DFT results

At the MACE-MPA-0 (machine-learned potential) level, trigonal CoIr [#164] shows a ΔHf of 0.09 eV per atom.

At the PET-OMat-S (machine-learned potential) level, MoSiC2 [P3m1] shows a ΔHf of 0.20 eV per atom.

At the LDA level, InGa3Te4 [P3m1] shows a ΔHf of -0.29 eV per atom.

At the LDA level, trigonal SbBN2 [#156] (remark: doubtful: it includes the strain energy of another functional's geometry) shows a ΔHf of 0.22 eV per atom.

According to LDA, trigonal NbW2C2N [#156] has a ΔHf of -0.61 eV per atom.

At the PBE+rVV10L level, tetragonal Cu2ZnZrS4 [#82] (remark: doubtful: it includes the strain energy of another functional's geometry) shows a ΔHf of -0.83 eV per atom.

According to WC, trigonal ordered MgSe0.25Te0.75 [#156] (remark: doubtful: it includes the strain energy of another functional's geometry) has a ΔHf of -0.92 eV per atom.

According to MS2, rhombohedral BiTiO3 [#167] (remark: doubtful: it includes the strain energy of another functional's geometry) has a ΔHf of -2.05 eV per atom.

At the PBEsol level, tetragonal Ba2ZrSnO6 [#123] (remark: doubtful: it includes the strain energy of another functional's geometry) shows a ΔHf of -2.95 eV per atom.

According to PBE, hexagonal Gd2O3 [P-3m1] has a ΔHf of -3.41 eV per atom. When Gd2O3 (Ia-3) is measured, the formation enthalpy is -434 kcal/mol.

At the SevenNet-l3i5 (machine-learned potential) level, Cr2HfCN2 [P3m1] shows a ΔHf of -0.63 eV per atom.

According to PET-MAD-S 1.6 (machine-learned potential), tetragonal YSc4N5 [#87] has a ΔHf of -2.14 eV per atom.

According to PBE, hexagonal scandium monophosphide [#194] (remark: doubtful: it includes the strain energy of another functional's geometry) has a ΔHf of -1.46 eV per atom. When ScP (Fm-3m) is measured, the formation enthalpy is -343 kJ/mol (298 K, Knudsen effusion at 1767-2209 K).

At the PBEsol level, orthorhombic MgZn5Te6 [#25] shows a ΔHf of -0.46 eV per atom.

At the PBEsol level, monoclinic NiCuIn2 [#12] shows a ΔHf of -0.14 eV per atom.

At the SevenNet-l3i5 (machine-learned potential) level, orthorhombic ordered InP0.8As0.2 [#44] shows a ΔHf of -0.23 eV per atom.

At the r2SCAN level, hexagonal MgY2C2 [#187] shows a ΔHf of 0.05 eV per atom.

According to PBE, hexagonal VMoN2 [#187] has a ΔHf of -0.65 eV per atom.

According to PBE+U, orthorhombic K5CoO4 [#31] has a ΔHf of -1.45 eV per atom.

At the PBEsol level, Heusler LuCu2In [#225] shows a ΔHf of -0.34 eV per atom.

At the PBEsol level, LuYAl2O6 [Fm-3m] shows a ΔHf of -3.31 eV per atom.

At the PBE level, tetragonal ScZnTlC2 [#115] shows a ΔHf of 0.67 eV per atom.

According to PBE, ferroelectric LN [#161] (remark: doubtful: it includes the strain energy of another functional's geometry) has a ΔHf of -2.56 eV per atom. As measured, it has a formation enthalpy of -1338 kJ/mol, or -2.774 eV/atom.

At the PBEsol level, PbHgSeTe [Pmm2] (remark: doubtful: it includes the strain energy of another functional's geometry) shows a ΔHf of -0.12 eV per atom.

At the SevenNet-l3i5 (machine-learned potential) level, orthorhombic Sr2HfTiO6 [#38] shows a ΔHf of -3.25 eV per atom.

At the r²SCAN+D4 level, Ga8Te3Se3S2 [P3m1] (remark: doubtful: it includes the strain energy of another functional's geometry) shows a ΔHf of -0.56 eV per atom.

According to WC, orthorhombic TaWN2 [#44] (remark: doubtful: it includes the strain energy of another functional's geometry) has a ΔHf of -1.06 eV per atom.

At the optB88-vdW level, HfZr2CN2 [P3m1] (remark: doubtful: it includes the strain energy of another functional's geometry) shows a ΔHf of -1.84 eV per atom.

At the vdW-DF-C09 level, rhombohedral PtAgCu2 [#166] (remark: doubtful: it includes the strain energy of another functional's geometry) shows a ΔHf of 0.01 eV per atom.

At the PET-OMat-S (machine-learned potential) level, orthorhombic Mn2Fe5Ni [#38] shows a ΔHf of 0.08 eV per atom.

At the MACE-MPA-0+D3(BJ) (machine-learned potential) level, rhombohedral ordered Al0.5Ga1.5O3 [#146] shows a ΔHf of -2.37 eV per atom.

According to rev-vdW-DF2, trigonal Bi2PCl [#156] has a ΔHf of -0.20 eV per atom.